r²SCAN predicts that a neutral Si vacancy in Y2AlSi2 in C2/m (35-atom cell, from the pure elements) has a formation energy of 1.93 eV.
GGA-PBEsol predicts that a (112̄0)-oriented As1 In3 P2 surface in P3m1, trigonal (4.2 Å thick) has a mean NN distance of 2.507 Å, a distance between the top and bottom atomic planes of the slab of 2.834 Å and a shortest interatomic distance d_min of 2.483 Å.
GGA-PBE predicts that a (110)-oriented zinc-blende indium(III) nitride surface (3.6 Å thick) has an ionization potential (IP) of 5.46 eV.
MACE-MPA-0 (machine-learned potential) gives Pb5 S4 Se1 in R3̄m, rhombohedral a formation energy of -0.55 eV/atom.
GGA-PBEsol predicts that a (010)-oriented As3 Ga1 In2 surface in Cc, monoclinic (6.3 Å thick) has a CBM depth below vacuum of 4.72 eV.
r2SCAN+rVV10 predicts that a Se dopant on a Te site (Se_Te) (next to 2 Pt and 1 Zr) in Pt1 S2 Te2 Zr1 in Pm, monoclinic (substituted fraction x = 1/8) has a density of states N(E) averaged over approximately E_F ± 0.4 eV of 0.192 states/eV per atom.
r2SCAN+rVV10 predicts that a (112̄0)-oriented Al1 As1 In1 P1 surface in R3m, rhombohedral (12.2 Å thick) (remark: doubtful: it includes the strain energy of another functional's geometry) has a surface energy σ of 0.78 J m⁻².
GGA-PBE gives LuZrPt4 in C2/m an atomic volume of 18.3 Å³ per atom.
r2SCAN+rVV10 predicts that a Na dopant on a Mg site (Na_Mg) (site 2 of 2) in Mg1 O2 Zn1 in Pmmn, orthorhombic (Na doping level: 25%) has a total magnetic moment per cell of 0.998 Bohr magnetons and a maximum atom-resolved spin moment of 0.166 Bohr magnetons.
GGA-PBEsol predicts that a (112̄0)-oriented Mo2 N3 W1 surface in P6̄m2, hexagonal (8.5 Å thick) has a surface energy σ of 2.20 J m⁻².
PBE+D3(BJ) predicts that a sheet of skippenite (Bi2Se2Te) in R-3m (3 layers) has an energy of cleavage of 0.43 J m⁻².
PET-OMAD-S (machine-learned potential) gives a neutral Li interstitial in CuAu-ordered InGaSb2 in P-4m2 (32-atom cell, from the pure elements) a formation energy of -0.74 eV.
revPBE gives orthorhombic nickel germanide (remark: doubtful: it includes the strain energy of another functional's geometry) a formation energy of -0.29 eV/atom.
Stillinger-Weber (force field) predicts that Cd1 Hg2 Se3 Te3 Zn3 in P31m, trigonal has a compression modulus of 56 GPa.
GGA-PBE gives a (112̄0)-oriented H1 Ni2 surface in R3̄m, rhombohedral (5.1 Å thick) an electron work function of 4.58 eV.
GGA-PBEsol gives a (110)-oriented Fe4 Ni1 surface in I4/m, tetragonal (8.8 Å thick) a density of states N(E) averaged over approximately E_F ± 0.2 eV of 1.149 states/eV per atom, an electron spin polarization in an energy window around E_F of -65.22 % and a maximum atom-resolved spin moment of 2.927 Bohr magnetons.
As measured, RuSb2 (Pnnm) has a = 5.951, b = 6.674, c = 3.179 Å (diffraction, on the paper's own axes). GGA-PBE predicts that marcasite-type ruthenium diantimonide in Pnnm, orthorhombic ((001) biaxial strain, ε_∥ = -2.4%) has a lattice constant a of 5.874 Å, a cell length b of 6.581 Å and a c lattice constant of 3.279 Å.
SCAN gives Au2 La1 in Imma, orthorhombic a density of states N(E) averaged over approximately E_F ± 0.4 eV of 0.682 states/eV per atom.
PET-OMat-S (machine-learned potential) predicts that a Si dopant on a P site (Si_P) in As1 P1 Ta2 in Imm2, orthorhombic (substituted fraction x = 1/9) has a substitutional energy of 1.42 eV.
GGA-PBEsol gives a (0001)-oriented Al3 Lu1 surface in P6₃/mmc, hexagonal (9.2 Å thick) a surface energy σ of 1.38 J m⁻².
LDA gives neutral antisite Cu on the Zn sublattice (Cu_Zn) in Cu1 O2 Zn1 in P3m1, trigonal (cell size N_atoms = 36) a density of states N(E) averaged over approximately E_F ± 0.4 eV of 0.704 states/eV per atom.
GGA-PBEsol predicts that Mg1 O6 Si2 Zn1 in R3, rhombohedral has a lattice constant a of 4.754 Å and a c lattice constant of 13.70 Å.
GGA-PBEsol predicts that the (0001) surface of CoNi3 in P63/mmc (4.0 Å film) has a surface energy σ of 2.26 J m⁻².
PBE+D3(BJ) predicts that a 2D slab of Pt1 Se3 Te1 Ti1 in Cm, monoclinic (4-layer-thick film) (remark: doubtful) has an electron work function of 4.51 eV.
GGA-PBE predicts that PdNiGeSi in P21/m has a density of states N(E) averaged over approximately E_F ± 0.2 eV of 0.346 states/eV per atom.
Experiment gives TiO2 (rutile, P42/mnm) an electron affinity of 3.9 eV (approximate). r²SCAN predicts that a (100)-oriented surface of rutile (titania) (9.2 Å thick) has a CBM depth below vacuum of 5.26 eV.
r2SCAN+rVV10 predicts that O12 Si3 Sn1 Ti2 in P1, triclinic has a harmonic average of the effective mass of holes over crystal directions of 4.627 m₀ and a ΔH_mix relative to TiSiO₄ (P2) and SnSiO₄ (P2) of -1.576 meV/atom.
optB86b-vdW predicts that TiSnS2Se2 in P2/m has a density of states N(E) averaged over approximately E_F ± 0.2 eV of 0.255 states/eV per atom.
GGA-PBEsol gives an Ag dopant on a Ni site (Ag_Ni) in Co1 Fe2 Ni2 in I4/mmm, tetragonal (substituted fraction x = 1/10) a lattice constant a of 2.492 Å, a c lattice constant of 17.62 Å, an average distance from the dopant site to its 12 nearest neighbors of 2.563 Å and a change in average atomic volume of 2.648 %.
MACE-MPA-0 (machine-learned potential) gives a (110)-oriented Ge1 Si1 W1 surface in I4mm, tetragonal (7.0 Å thick) a surface energy σ of 1.52 J m⁻².
PBE+U predicts that a (100)-oriented S1 Se1 Zn2 surface in Pmn2₁, orthorhombic (7.8 Å thick) has a CBM depth below vacuum of 3.45 eV.
vdW-DF2 predicts that a (112̄0)-oriented Cl2 I1 Na3 surface in P3̄m1, trigonal (8.5 Å thick) has an ionization potential (IP) of 5.70 eV.